According to HSE06 hybrid DFT, the (0 1 0) surface of Mn₂TiSe₄ (space group Cm, no. 8) (7.0 Å thick layer) has a calculated band-gap energy of 1.39 eV. According to evGW0@r2SCAN, Sc₃AlAs₄S₁₆ (space group I-4, no. 82) has a calculated band-gap energy of 3.32 eV. At the PBEsol+DMFT level, LaCo₂GeN (space group Cmcm, no. 63) shows a calculated band-gap energy of 0.00 eV. At the HSE06 hybrid DFT level, K₂CuCoH₆ (space group P-3m1, no. 164) shows a calculated band-gap energy of 2.74 eV. At the DFT-LDA level, AlB2-type WB2 (space group P6/mmm) shows a calculated band-gap energy of 0.00 eV. In experiments on WB2 (P63/mmc), the band gap is 0 eV (metallic, no gap). According to HSE06 hybrid DFT, ordered CdS₀.₂Te₀.₆Se₀.₂ (space group Cm, no. 8) has a calculated band-gap energy of 0.00 eV. At the HSE06+D3 level, a freestanding sheet of BSe (space group R3m, no. 160) (1 layer thick) shows a calculated band-gap energy of 3.54 eV. According to SOGGA, Ir₅Co₄ (space group I4/mmm, no. 139) (remark: not the ground state) has a calculated band-gap energy of 0.00 eV. According to r2SCAN+rVV10, a freestanding sheet of H₃OBr (space group R3m, no. 160) (2L) has a calculated band-gap energy of 5.27 eV. According to r2SCAN meta-GGA, the (1 1 0) surface of C49-TiSi₂ (10.2 Å thick layer) has a calculated band-gap energy of 0.00 eV. Measurements on bulk TiSi2 (C49, Cmcm) find a band gap of 0 eV (metallic, no gap). At the HSE06 hybrid DFT level, TiRhCu₂ (space group I4/mmm, no. 139) shows a calculated band-gap energy of 0.00 eV. According to vdW-DF-cx, Co₂Ni₃Si₁₀ (space group Immm, no. 71) has a calculated band-gap energy of 0.00 eV. At the rev-vdW-DF2 level, the (1 0 0) surface of BeCd₂SeTe₂ (space group I-4m2, no. 119) (4.2 Å thick layer) shows a calculated band-gap energy of 1.57 eV. According to HSE06 hybrid DFT, the (1 1 0) surface of W₂IrRh (space group P4/mmm, no. 123) (5.8 Å thick layer) has a calculated band-gap energy of 0.00 eV. According to DFT (PBEsol), the (11-20) surface of AuCrTe₂ (space group R-3m, no. 166) (7.9 Å thick layer) has a calculated band-gap energy of 0.00 eV. According to HSEsol+SOC, the (100) surface of RbMgSb (space group P4/nmm) (7.3 Å film) has a calculated band-gap energy of 1.09 eV.